Computed values

Within PBE+D4, α-cesium chloride (#221) is found to have a calculated bandgap energy of 5.35 eV. As measured, it has a band gap of 8.0 eV. Na2TaOsO6 (R-3) was studied in CHGNet 0.3.0 (machine-learned potential), where its second-order elastic constant C44 equals 45.68 GPa, its Poisson's ratio (Voigt–Reuss–Hill average) equals 0.309, its isotropic aggregate VP equals 5.058 km/s, its transverse elastic wave velocity in the polycrystal equals 2.661 km/s and its Debye temperature from elastic constants equals 388.5 K. orthorhombic In3PAsSb (#44) (+0.75% isotropic strain within the (001) plane) was studied in AM05, where its E(ε) − E(0) equals 0.691 meV atom⁻¹ and its ⟨σ∥⟩ (tension positive) equals 0.530 GPa. Within r²SCAN, CuPt-ordered In0.5Ga0.5Sb (#160) (remark: doubtful: the gap is so narrow that the bands may be crossed or inverted) is found to have a calculated direct band gap of 0.015 eV. In the lab, In0.5Ga0.5Sb (alloy, F-43m) shows a band gap of 0.43 eV. Within RPBE, beta-lithium phosphate is found to have an E_form of -2.24 eV per atom. Measurements on it find a formation enthalpy of -2.715 eV/atom (powder, 298.15 K, evaluated thermochemical data). Within PET-OMAD-S (machine-learned potential), Ta2Nb2CN3 (I4/mmm) (remark: without LO-TO splitting) is found to have a maximum zone-center phonon frequency (no LO-TO splitting) of 710 1/cm. hexagonal WS2 (tungsten disulfide) (#194) (-1% axial strain in the [11-20] direction) was studied in PBE+D3(BJ), where its cell length c equals 12.16 angstrom, its volumetric mass density equals 7.926 g/cm^3, its average distance from each atom to its closest neighbor equals 2.402 angstrom, its minimum first-shell distance around W equals 2.402 angstrom, its longest W–neighbour distance in the first coordination sphere equals 2.410 angstrom and its mean transverse normal strain equals 0.165 %. When unstrained WS2 (C7, P63/mmc) is measured, a = 3.16, c = 12.3 Å. When unstrained WS2 (P63/mmc) is measured, the density is 7.6 g/cm³. trigonal ordered Sn0.25Si1.25Ge0.5C (#156) (-1% axial strain in the [1-100] direction) was studied in vdW-DF-cx, where its calculated bandgap energy equals 0.00 eV.